{"compound": "TaPd6Al", "space_group": "P4/mmm", "method": "r2SCAN meta-GGA", "remark": "metallic, and in good metals electrons carry most of the heat", "electronic thermal conductivity by Wiedemann Franz at 300 K (PBEsol) [W/(m K)]": 46, "bulk over shear modulus": 2.18, "longitudinal sound speed [km/s]": 5.25, "transverse sound speed [km/s]": 2.80, "mean sound speed [km/s]": 3.13, "Debye temperature [K]": 379, "minimum lattice thermal conductivity [W/(m K)]": 1.0}
{"compound": "CaNiRhGa2", "space_group": "I-4m2", "method": "r2SCAN meta-GGA", "remark": "metallic, and in good metals electrons carry most of the heat", "electronic thermal conductivity by Wiedemann Franz at 300 K [W/(m K)]": 43, "bulk over shear modulus": 2.27, "longitudinal sound speed [km/s]": 4.78, "transverse sound speed [km/s]": 2.52, "mean sound speed [km/s]": 2.81, "Debye temperature [K]": 324, "minimum lattice thermal conductivity [W/(m K)]": 0.82}
{"compound": "Ir3Ge", "space_group": "I4/mcm", "method": "r2SCAN meta-GGA", "remark": "metallic, and in good metals electrons carry most of the heat", "electronic thermal conductivity by Wiedemann Franz at 300 K [W/(m K)]": 8.4, "bulk over shear modulus": 2.55, "longitudinal sound speed [km/s]": 4.94, "transverse sound speed [km/s]": 2.51, "mean sound speed [km/s]": 2.81, "Debye temperature [K]": 345, "minimum lattice thermal conductivity [W/(m K)]": 0.94}
{"compound": "Sc3PtZn3Si2", "space_group": "P-62m", "method": "r2SCAN meta-GGA", "remark": "metallic, and in good metals electrons carry most of the heat", "electronic thermal conductivity by Wiedemann Franz at 300 K [W/(m K)]": 17, "bulk over shear modulus": 1.99, "longitudinal sound speed [km/s]": 5.42, "transverse sound speed [km/s]": 2.98, "mean sound speed [km/s]": 3.32, "Debye temperature [K]": 386, "minimum lattice thermal conductivity [W/(m K)]": 0.96}
{"compound": "CaBi2", "space_group": "I41/amd", "method": "r2SCAN+rVV10", "remark": "metallic, and in good metals electrons carry most of the heat", "electronic thermal conductivity by Wiedemann Franz at 300 K (r2SCAN) [W/(m K)]": 18, "bulk over shear modulus": 2.23, "longitudinal sound speed [km/s]": 2.89, "transverse sound speed [km/s]": 1.53, "mean sound speed [km/s]": 1.71, "Debye temperature [K]": 163, "minimum lattice thermal conductivity [W/(m K)]": 0.34, "experimental value": "CaBi2 (orthorhombic ZrSi2 type, Cmcm): Debye temperature = 157 K (single crystal, calorimetric, low-temperature specific heat in 500 Oe)"}
{"compound": "NbRu4Al3", "space_group": "Pmmm", "method": "r2SCAN meta-GGA", "remark": "metallic, and in good metals electrons carry most of the heat", "electronic thermal conductivity by Wiedemann Franz at 300 K [W/(m K)]": 58, "bulk over shear modulus": 1.96, "longitudinal sound speed [km/s]": 6.68, "transverse sound speed [km/s]": 3.68, "mean sound speed [km/s]": 4.10, "Debye temperature [K]": 508, "minimum lattice thermal conductivity [W/(m K)]": 1.3}
{"compound": "Ca2Pt6B", "space_group": "Fm-3m", "method": "r2SCAN meta-GGA", "remark": "metallic, and in good metals electrons carry most of the heat", "electronic thermal conductivity by Wiedemann Franz at 300 K [W/(m K)]": 49, "bulk over shear modulus": 3.35, "longitudinal sound speed [km/s]": 4.04, "transverse sound speed [km/s]": 1.87, "mean sound speed [km/s]": 2.10, "Debye temperature [K]": 249, "minimum lattice thermal conductivity [W/(m K)]": 0.68}
{"compound": "LaNiSi", "space_group": "I41md", "method": "r2SCAN meta-GGA", "remark": "metallic, and in good metals electrons carry most of the heat", "electronic thermal conductivity by Wiedemann Franz at 300 K [W/(m K)]": 6.4, "bulk over shear modulus": 2.82, "longitudinal sound speed [km/s]": 4.82, "transverse sound speed [km/s]": 2.37, "mean sound speed [km/s]": 2.66, "Debye temperature [K]": 289, "minimum lattice thermal conductivity [W/(m K)]": 0.71, "experimental value": "Debye temperature = 230 K (polycrystal, calorimetric, T³ term of the low-temperature heat capacity)"}
{"compound": "Hf2Al", "space_group": "I4/mcm", "method": "r2SCAN meta-GGA", "remark": "metallic, and in good metals electrons carry most of the heat", "electronic thermal conductivity by Wiedemann Franz at 300 K [W/(m K)]": 16, "bulk over shear modulus": 1.91, "longitudinal sound speed [km/s]": 4.34, "transverse sound speed [km/s]": 2.41, "mean sound speed [km/s]": 2.68, "Debye temperature [K]": 293, "minimum lattice thermal conductivity [W/(m K)]": 0.69}
{"compound": "CaSc2AlO", "space_group": "P4/mmm", "method": "r2SCAN meta-GGA", "remark": "metallic, and in good metals electrons carry most of the heat", "electronic thermal conductivity by Wiedemann Franz at 300 K [W/(m K)]": 23, "bulk over shear modulus": 1.38, "longitudinal sound speed [km/s]": 7.42, "transverse sound speed [km/s]": 4.50, "mean sound speed [km/s]": 4.98, "Debye temperature [K]": 562, "minimum lattice thermal conductivity [W/(m K)]": 1.3}
{"compound": "Sc3O", "space_group": "P6322", "method": "r2SCAN meta-GGA", "remark": "metallic, and in good metals electrons carry most of the heat", "electronic thermal conductivity by Wiedemann Franz at 300 K [W/(m K)]": 6.9, "bulk over shear modulus": 1.78, "longitudinal sound speed [km/s]": 6.72, "transverse sound speed [km/s]": 3.80, "mean sound speed [km/s]": 4.23, "Debye temperature [K]": 483, "minimum lattice thermal conductivity [W/(m K)]": 1.2}
{"compound": "Zr3Al2", "space_group": "P42/mnm", "method": "r2SCAN meta-GGA", "remark": "metallic, and in good metals electrons carry most of the heat", "electronic thermal conductivity by Wiedemann Franz at 300 K [W/(m K)]": 6.2, "bulk over shear modulus": 1.62, "longitudinal sound speed [km/s]": 6.17, "transverse sound speed [km/s]": 3.59, "mean sound speed [km/s]": 3.99, "Debye temperature [K]": 434, "minimum lattice thermal conductivity [W/(m K)]": 0.99}
{"compound": "BaMgAgGe2", "space_group": "I-4m2", "method": "r2SCAN meta-GGA", "remark": "metallic, and in good metals electrons carry most of the heat", "electronic thermal conductivity by Wiedemann Franz at 300 K [W/(m K)]": 40, "bulk over shear modulus": 1.41, "longitudinal sound speed [km/s]": 4.31, "transverse sound speed [km/s]": 2.60, "mean sound speed [km/s]": 2.87, "Debye temperature [K]": 298, "minimum lattice thermal conductivity [W/(m K)]": 0.64}
{"compound": "CuAl2-type FeSn2", "method": "r2SCAN meta-GGA", "remark": "metallic, and in good metals electrons carry most of the heat", "electronic thermal conductivity by Wiedemann Franz at 300 K (PBEsol) [W/(m K)]": 21, "bulk over shear modulus": 1.33, "longitudinal sound speed [km/s]": 4.40, "transverse sound speed [km/s]": 2.69, "mean sound speed [km/s]": 2.97, "Debye temperature [K]": 330, "minimum lattice thermal conductivity [W/(m K)]": 0.76}
{"compound": "A15 V3Ir", "method": "r2SCAN meta-GGA", "remark": "metallic, and in good metals electrons carry most of the heat", "electronic thermal conductivity by Wiedemann Franz at 300 K [W/(m K)]": 44, "bulk over shear modulus": 1.92, "longitudinal sound speed [km/s]": 6.40, "transverse sound speed [km/s]": 3.55, "mean sound speed [km/s]": 3.96, "Debye temperature [K]": 495, "minimum lattice thermal conductivity [W/(m K)]": 1.3, "experimental value": "Debye temperature = 460 K (calorimetric, specific heat)"}
{"compound": "Ca2AgSi3", "space_group": "Fmmm", "method": "r2SCAN meta-GGA", "remark": "metallic, and in good metals electrons carry most of the heat", "electronic thermal conductivity by Wiedemann Franz at 300 K [W/(m K)]": 16, "bulk over shear modulus": 1.39, "longitudinal sound speed [km/s]": 6.17, "transverse sound speed [km/s]": 3.74, "mean sound speed [km/s]": 4.13, "Debye temperature [K]": 443, "minimum lattice thermal conductivity [W/(m K)]": 0.98}